First-principles data

When MoPd8 in I4/mmm, #139 ((001) in-plane biaxial strain of +0.75%) is calculated with GFN1-xTB (tight binding), the volume is 16 Å³/atom. When C4Cl4S3 (P-1) at ambient pressure is measured, the volume is 21.18 Å³/atom (180 K, diffraction). When C4Cl4S3 in P-1, #2 (3 GPa) is calculated with PET-OMAD-S+D3(BJ) (machine-learned potential), the volume is 16 Å³/atom. We ran PBEsol on Ta3Pt3Cu4 in P3m1 and found that its volume is 15 Å³/atom. Experimentally, VS (P63/mmc) at ambient pressure has a volume of 14.21 Å³/atom (diffraction). When NiAs-type VS in P63/mmc, #194 (7.5 GPa) is calculated with PBEsol, the volume is 12 Å³/atom. We ran PET-OMat-S (machine-learned potential) on Pt3Ni2CuAl6 in Cmmm (-0.75% biaxial strain in the (001) plane) and found that its volume is 14 Å³/atom. Measurements on unstrained Ga2Se3 (Cc) find a volume of 24.56 Å³/atom (diffraction). We ran PBEsol on β-Ga2Se3 (-1% strain applied along the [001] axis) and found that its volume is 24 Å³/atom. We ran PBEsol on Na2MnSiSe4 in P-4, #81 ((100) in-plane biaxial strain of +1%) and found that its volume is 26 Å³/atom. Measurements on Ca3SnO (Pm-3m) find a volume of 22.59 Å³/atom (diffraction). We ran optB88-vdW on antiperovskite Ca3SnO and found that its volume is 22 Å³/atom. We ran PBEsol on Nb7Cu in I4/mmm, #139 and found that its volume is 17 Å³/atom. We ran PBEsol on cabriite (Pd2CuSn) and found that its volume is 15 Å³/atom. In the lab, CdSe (P63mc) shows a volume of 28.05 Å³/atom (diffraction). We ran Stillinger-Weber (force field) on zinc-blende CdSe and found that its volume is 28 Å³/atom. When TaMo3Se7Te in P3m1 is calculated with rev-vdW-DF2, the volume is 21 Å³/atom. We ran r2SCAN on Ga2AlN3 in C2221 and found that its volume is 11 Å³/atom. When ZnCdHg4S2Se4 in Cm, #8 ((100) in-plane biaxial strain of +1.5%) is calculated with PBEsol, the volume is 27 Å³/atom. Measurements on C23H12F3NO6S4 (P-1) find a volume of 12.19 Å³/atom (300 K, diffraction). We ran rVV10 on C23H12F3NO6S4 in P-1, #2 and found that its volume is 11 Å³/atom. When NbV2Si in Ama2 (-0.5% biaxial strain in the (100) plane) is calculated with PBEsol, the volume is 14 Å³/atom.